DFT results

At the PBEsol level, NaGeO6I [No. 149] shows a mean atomic volume of 12.7 Å³/atom. At the r²SCAN level, Ag2Al2Se3Te [C2] (-2% biaxial strain in the (001) plane) shows a mean atomic volume of 25.6 Å³/atom. According to r²SCAN, ordered In0.25Ga0.75N [No. 25] has a mean atomic volume of 12.4 Å³/atom. According to HISS, Ti3NbGa2N2 [No. 156] has a mean atomic volume of 12.9 Å³/atom. At the r²SCAN level, CsRbH4N2 [No. 6] shows a mean atomic volume of 16.6 Å³/atom. At the r²SCAN level, SnPb3STe3 [No. 25] shows a mean atomic volume of 33.1 Å³/atom. According to PBEsol, RbRhS2 [No. 160] has a mean atomic volume of 20.5 Å³/atom. At the PBEsol level, KRbMg3GeP4 [No. 3] shows a mean atomic volume of 24.6 Å³/atom. According to MS1, B19 WIr (+0.75% (100) biaxial strain) has a mean atomic volume of 14.8 Å³/atom. In the lab, unstrained WIr (Pmma) shows a volume of 14.78 Å³/atom (diffraction). At the PBEsol level, Rb2K2Na4Se3S [No. 107] shows a mean atomic volume of 28.7 Å³/atom. At the rVV10 level, ordered HfS1.25Te0.75 [No. 156] shows a mean atomic volume of 26.0 Å³/atom. According to r²SCAN, K5AuAs2 [No. 166] has a mean atomic volume of 31.8 Å³/atom. In the lab, K5AuAs2 (P63/mmc) shows a volume of 34.15 Å³/atom (diffraction). At the HSE06 level, LaLiSTe [No. 166] (+1.5% (10-10) biaxial strain) shows a mean atomic volume of 28.1 Å³/atom. According to r²SCAN, ordered Mg0.75Zn0.25O [No. 166] has a mean atomic volume of 9.4 Å³/atom. According to SevenNet-0 (machine-learned potential), PdIn6 [No. 123] has a mean atomic volume of 25.6 Å³/atom. According to LDA, Sb2Te2Se [Immm] has a mean atomic volume of 30.1 Å³/atom. In experiments on Sb2Te2Se (R-3m), the volume is 30.32 Å³/atom (302 K, diffraction). According to LDA, HfZr2SiC4 [No. 156] (+1.5% (11-20) biaxial strain) has a mean atomic volume of 14.4 Å³/atom. At the r²SCAN level, CuSn2 [No. 225] shows a mean atomic volume of 22.1 Å³/atom. At the PBEsol level, rutile stannic oxide (-1% (110) biaxial strain) shows a mean atomic volume of 12.0 Å³/atom. When unstrained SnO2 (P42/mnm) is measured, the volume is 11.92 Å³/atom (diffraction). At the OFR2 level, HfTaMo2 [No. 123] shows a mean atomic volume of 17.1 Å³/atom. At the HSE06 level, Ba3OS2 [No. 164] (uniaxial strain ∥ [1-100]: +0.8%) shows a mean atomic volume of 28.6 Å³/atom. According to PET-OMAD-S (machine-learned potential), CuAgGa2Br8 [No. 5] has a mean atomic volume of 30.9 Å³/atom. According to r²SCAN, Au4AgIn [No. 12] has a mean atomic volume of 18.1 Å³/atom. According to PET-OMAD-S (machine-learned potential), MgTe2 (magnesium ditelluride) [No. 140] has a mean atomic volume of 26.5 Å³/atom. Experimentally, MgTe2 (Pa-3) has a volume of 28.89 Å³/atom (diffraction).